Computed values

We ran PET-OMat-S (machine-learned potential) on orthorhombic TaSi (space group Cmmm) and found that its volume is 15.9 Å^3/atom.
We ran DFT-HSE06 on trigonal LuBaP2O8 (space group P-3m1) (+2% biaxial strain in the (0001) plane) and found that its volume is 16.2 Å^3/atom.
When orthorhombic Ag2SiSeTe2 (space group Cmc21) is calculated with DFT-PBEsol (remark: doubtful: the gap is so narrow that the bands may be inverted), the reciprocal of the direction-averaged inverse hole effective mass is 0.492 m_e.
We ran DFT-PBEsol on Fe2Pd3Ni3 (space group Pmmm) and found that its polycrystalline longitudinal elastic wave velocity vl is 5.714 km s⁻¹, its polycrystalline transverse sound velocity is 3.014 km s⁻¹ and its elastic-constant Debye temperature TD is 433.7 K.
We ran mTASK on orthorhombic BaBF5 (space group Pmn21) (+1.5% biaxial strain in the (001) plane) and found that its computed band gap is 11.38 eV.
We ran DFT-r2SCAN on monoclinic Ni3Pt5Co2 (space group C2/m) (remark: doubtful: it includes the strain energy of another functional's geometry) and found that its ΔHf is -0.14 eV per atom.
We ran vdW-DF3-opt1 on orthorhombic N (space group Cmcm) (at 4.5 GPa) and found that its reciprocal of the direction-averaged inverse hole effective mass is 3.051 m_e.
When monoclinic V4Te3Se5 (space group Pm) is calculated with DFT-PBEsol, the electronic density of states near the Fermi level (within about 0.4 eV) is 0.736 states/eV per atom.
When rhombohedral OsV3Hf2 (space group R-3m) is calculated with BEEF-vdW, the power reflection coefficient at 589 nm is 66.17 %, the refractive index at 589 nm is 3.342, the absorption index k at 589 nm is 4.546, the refractive index at 193 nm is 1.181 and the absorption index k at 193 nm is 2.386.
We ran r²SCAN+D3(BJ) on monoclinic AuCl3 (space group P21/c) and found that its computed band gap is 1.38 eV.
We ran DFT-r2SCAN on IrGe (space group Pnma) and found that its unit cell dimension a is 5.570 Å, its b is 3.595 Å, its c is 6.268 Å, its density ρ is 14.02 g/cm3, its average distance from each atom to its closest neighbor is 2.484 Å and its smallest first-neighbour distance of germanium is 2.484 Å. As measured, it has a = 5.6, b = 3.494, c = 6.287 Å (295 K, powder X-ray diffraction, on the paper's own axes).
We ran r²SCAN-L on trigonal Te (space group P3121) (+1.2% uniaxial strain along [0001]) and found that its computed smallest valence-to-conduction band gap at the same k-point is 0.459 eV. When unstrained Te (P3121) is measured, the band gap is 0.34 eV (300 K).
We ran DFT-r2SCAN on orthorhombic PbCu2Te3 (space group Imm2) (at 2 GPa) and found that its K0 is 56 GPa.
When Ru2PtNiAl4 (space group P4mm) is calculated with optB88-vdW, the computed band gap is 0.00 eV.
When cubic CuPt (space group Pm-3m) is calculated with EAM (force field) (remark: doubtful: the cell is unstable against strain in DFT), the single-crystal elastic constant C11 is 182.7 GPa, the single-crystal elastic constant C12 is 186.7 GPa and the single-crystal elastic constant C44 is 90.74 GPa.
When tetragonal Fe3RuTi4 (space group I4/mmm) (I4/mmm order with 50% unlike pairs) is calculated with DFT-r2SCAN, the density ρ is 7.238 g/cm3, the average distance from each atom to its closest neighbor is 2.569 Å, the unit cell dimension a is 4.209 Å and the c is 23.83 Å.
We ran DFT-HSE06 on triclinic NiCu2Co2 (space group P-1) and found that its electronic density of states near the Fermi level (within about 0.4 eV) is 0.292 states/eV per atom, its spin polarization around the Fermi energy is -31.20 % and its maximum local spin moment is 1.968 μ_B.
When VSn4Te10 (space group P-3m1) is calculated with BEEF-vdW, the total magnetic moment per atom is 0.12 μB/atom.
We ran mTASK on cubic InNaCs2Cl6 (space group Fm-3m) (remark: doubtful) and found that its reciprocal of the direction-averaged inverse hole effective mass is 1.978 m_e.
When tetragonal AlNi2V (space group P4/mmm) (+2% biaxial strain in the (001) plane, other dimensions held) is calculated with DFT-r2SCAN, the average distance from each atom to its closest neighbor is 2.512 Å, the smallest first-neighbour distance of aluminum is 2.488 Å and the distance from aluminum to the furthest atom in its first coordination sphere is 2.703 Å.
We ran DFT-r2SCAN on monoclinic BiSbTe2O7 (space group C2/m) and found that its computed band gap is 2.89 eV.
When tetragonal ZnPt4Cr (space group P4/mmm) is calculated with DFT-PBEsol (remark: not the ground state), the single-crystal elastic constant C13 is 192.6 GPa, the single-crystal elastic constant C33 is 351.8 GPa, the single-crystal elastic constant C44 is 108.2 GPa, the maximum local spin moment is 0.354 μ_B, the νH is 0.318 and the polycrystalline longitudinal elastic wave velocity vl is 4.741 km s⁻¹.
When trigonal ZrV2S4Te2 (space group P-3m1) is calculated with r²SCAN+rVV10, the ΔHf is -1.13 eV per atom.
When tetragonal AuRb2Br7 (space group I4/mmm) is calculated with rSCAN (remark: doubtful: it includes the strain energy of another functional's geometry), the ΔHf is -1.02 eV per atom.